{"compound": "NiSi2", "space_group": "Immm, #71", "system": "with +2% equibiaxial strain applied parallel to (110)", "method": "GGA-PBEsol", "average DOS within approximately ±0.4 eV of the Fermi level [states/eV per atom]": 0.299}
{"compound": "Al3As2Sb", "space_group": "I-4m2, #119", "system": "point defect Vac_Al^{0} (next to 4 As), relative to the pure elements, supercell of 54 atoms", "method": "GGA-PBE", "remark": "doubtful", "E_form [eV]": 3.4}
{"compound": "AlRu3", "space_group": "Immm, #71", "method": "GGA-PBEsol", "calculated energy gap [eV]": 0.0}
{"compound": "Re2MoTi", "space_group": "Fm-3m, #225", "system": "(110) slab, film 4.4 angstroms in thickness", "method": "r²SCAN+SOC", "WF [eV]": 4.6}
{"compound": "HfGeZrTiO8", "space_group": "Pm, #6", "system": "point defect N_O (next to 1 Hf and 2 Ti), 12.5% N doping", "method": "LAK", "net spin magnetic moment per cell [μ_B]": 1, "largest single-site spin moment (m_max) [μ_B]": 0.589}
{"compound": "Cs4PBr", "space_group": "R-3m, #166", "system": "(11-20) slab, film 12.5 angstroms in thickness", "method": "GGA-PBE", "avg. NN distance r_NN [Å]": 3.462, "distance between the top and bottom atomic planes of the slab [Å]": 9.774, "shortest nearest-neighbor distance [Å]": 3.278}
{"compound": "ordered ZnSe0.5Te0.5", "space_group": "R3m, #160", "system": "point defect Vac_Te^{0}, 28-atom simulation cell", "method": "GGA-PBEsol", "calculated largest energy gap near the Fermi level [eV]": 1.120, "calculated energy of the lowest unoccupied state relative to the highest occupied state [eV]": 1.120, "expt.": "undoped ZnSe0.5Te0.5 (alloy, F-43m): band gap = 2.3 eV"}
{"compound": "ordered Mg0.875Zn0.125O", "space_group": "Cmmm, #65", "system": "point defect F_O (site 3 of 4), sublattice concentration 1/16", "method": "DFT-LDA", "energy of substitution [eV]": 2.5}
{"compound": "In4P2AsSb", "space_group": "Cm, #8", "method": "PET-OMAD-S (machine-learned potential)", "G_VRH [GPa]": 24.83, "isotropic Young's modulus in the Voigt–Reuss–Hill (VRH) scheme [GPa]": 64.64, "Hill-averaged Poisson ratio": 0.302, "empirical-model Hv [GPa]": 3.749, "longitudinal sound velocity v_l (polycrystalline) [km/s]": 4.067, "polycrystalline shear wave velocity [km/s]": 2.167}
{"compound": "SnRb2Br3Cl3", "space_group": "Fmm2, #42", "method": "GGA-PBE", "calculated largest energy gap near the Fermi level [eV]": 2.075, "calculated energy of the lowest unoccupied state relative to the highest occupied state [eV]": 1.684, "expt.": "SnRb2Br3Cl3 (alloy, Fm-3m): optical gap = 3.14 eV (diffuse reflectance)"}
{"compound": "SnGe2SeTe2", "space_group": "P3m1, #156", "system": "point defect Vac_Ge^{0} (next to 3 Se and 3 Te), relative to the pure elements, supercell of 24 atoms", "method": "SevenNet-0 (machine-learned potential)", "remark": "doubtful: it includes the strain energy of another functional's geometry", "E_form [eV]": 0.2}
{"compound": "As2S3", "space_group": "P21/c", "method": "PBE+D3(BJ)", "mean interlayer spacing ⟨d⟩ [Å]": 4.692}
{"compound": "Sb2STe2", "space_group": "R3m", "method": "PBE+D3(BJ)", "formation energy from the elements [eV/atom]": -0.2}
{"compound": "Sn2TiSe6", "space_group": "C2/m, #12", "system": "sheet, 1 layer thick", "method": "SevenNet-l3i5 (machine-learned potential)", "remark": "doubtful: it includes the strain energy of another functional's geometry", "formation energy from the elements [eV/atom]": -0.6}
{"compound": "L12 Ni3Mn", "space_group": "Pm-3m, #221", "system": "(111) slab, film 8.1 angstroms in thickness", "method": "GGA-PBEsol", "avg. NN distance r_NN [Å]": 2.451, "distance between the top and bottom atomic planes of the slab [Å]": 6.187, "shortest nearest-neighbor distance [Å]": 2.446}
{"compound": "PdTe2", "space_group": "P-3m1", "system": "(10-10) surface, 7.1 Å film", "method": "SevenNet-0 (machine-learned potential)", "surface energy [J/m²]": 0.1}